With r2SCAN meta-GGA, we obtain for CaTi2O4 (space group Cmcm) a shear modulus of 98 GPa and a Young's modulus of 252 GPa. With r2SCAN+rVV10, we obtain for Hg5SeS4 (space group P3m1) a shear modulus of 13 GPa and a Young's modulus of 36 GPa. With r2SCAN+U, we obtain for Y3Ga3Cr2O12 (space group Ia-3d) a shear modulus of 89 GPa and a Young's modulus of 228 GPa. Calculations on Nb12Sn3Bi (space group Fm-3) with r2SCAN meta-GGA yield a shear modulus of 40 GPa and a Young's modulus of 112 GPa. Calculations on AuCdIn (space group R-3m) with r2SCAN meta-GGA yield a shear modulus of 17 GPa and a Young's modulus of 47 GPa. With r2SCAN meta-GGA, we obtain for NbV4B6 (space group Cmmm) a shear modulus of 240 GPa and a Young's modulus of 564 GPa. Calculations on BaGe2PN5 (space group P2_12_12_1) with r2SCAN+rVV10 yield a shear modulus of 77 GPa and a Young's modulus of 198 GPa. With r2SCAN+rVV10, we obtain for GaAlSi2As2 (space group P6_3mc) a shear modulus of 52 GPa and a Young's modulus of 128 GPa. With r2SCAN+U, we obtain for Ni5O8 (space group Imm2) a shear modulus of 54 GPa and a Young's modulus of 145 GPa. Calculations on GeSe (space group R-3m) with r2SCAN+D4 yield a shear modulus of 20 GPa and a Young's modulus of 49 GPa. Calculations on HgSbF6 (space group P-1) with r2SCAN+rVV10 yield a shear modulus of 8 GPa and a Young's modulus of 22 GPa. When Sr2RuO4 (I4/mmm) is measured, the shear modulus is 66.79 GPa (single crystal, 295 K). With r2SCAN meta-GGA, we obtain for layered perovskite distrontium ruthenate (space group I4/mmm) a shear modulus of 78 GPa and a Young's modulus of 199 GPa. With r2SCAN+U, we obtain for mcbirneyite (copper(II) orthovanadate) a shear modulus of 34 GPa and a Young's modulus of 90 GPa. With r2SCAN meta-GGA, we obtain for Be2Si (space group Fm-3m) a shear modulus of 58 GPa and a Young's modulus of 147 GPa. With r2SCAN+rVV10, we obtain for Cs2Cd2Te3 (space group I4/m) a shear modulus of 5 GPa and a Young's modulus of 15 GPa. With r2SCAN+rVV10, we obtain for Zn9Ga4Te11 (space group Pmm2) a shear modulus of 26 GPa and a Young's modulus of 65 GPa. With r2SCAN meta-GGA, we obtain for Pb3Y2Si3O12 (space group P63/m) a shear modulus of 43 GPa and a Young's modulus of 108 GPa. With r2SCAN meta-GGA, we obtain for calcium ferrate(IV) (CaFeO3) (space group Pnma) a shear modulus of 87 GPa and a Young's modulus of 221 GPa. Calculations on CdIn2GeN4 (space group Pnma) with r2SCAN meta-GGA yield a shear modulus of 60 GPa and a Young's modulus of 158 GPa. With r2SCAN+rVV10, we obtain for LiMgPtAuSb2 (space group Pmm2) a shear modulus of 31 GPa and a Young's modulus of 84 GPa. With r2SCAN meta-GGA, we obtain for Li3Pd2CuH9 (space group P-3m1) a shear modulus of 42 GPa and a Young's modulus of 109 GPa. Calculations on Co2Si3Se3 (space group R-3) with r2SCAN+rVV10 yield a shear modulus of 92 GPa and a Young's modulus of 219 GPa. With DFT-LDA, we obtain for OsCu5AgBe3 (space group P4mm) a shear modulus of 69 GPa and a Young's modulus of 184 GPa. With r2SCAN meta-GGA, we obtain for In2MoO6 (space group P321) a shear modulus of 59 GPa and a Young's modulus of 159 GPa. Calculations on Zn2BeSe3 (space group Imm2) with r2SCAN+rVV10 yield a shear modulus of 37 GPa and a Young's modulus of 94 GPa. With r2SCAN meta-GGA, we obtain for Hf6Co2O (space group C2/m) a shear modulus of 70 GPa and a Young's modulus of 180 GPa. Calculations on Nb2Ge (space group I4/mcm) with r2SCAN meta-GGA yield a shear modulus of 94 GPa and a Young's modulus of 242 GPa. Calculations on Re2AgB3 (space group P-3m1) with r2SCAN+rVV10 yield a shear modulus of 108 GPa and a Young's modulus of 283 GPa. Calculations on AgPbZrNbO6 (space group R3) with r2SCAN meta-GGA yield a shear modulus of 57 GPa and a Young's modulus of 149 GPa. With r2SCAN meta-GGA, we obtain for MnGa2Ge (space group P4_2/mnm) a shear modulus of 64 GPa and a Young's modulus of 152 GPa. Calculations on Th2SiH2S (space group P-6m2) with r2SCAN meta-GGA yield a shear modulus of 58 GPa and a Young's modulus of 147 GPa. Calculations on LiAlSi7As2 (space group P6_3mc) with r2SCAN meta-GGA yield a shear modulus of 40 GPa and a Young's modulus of 100 GPa.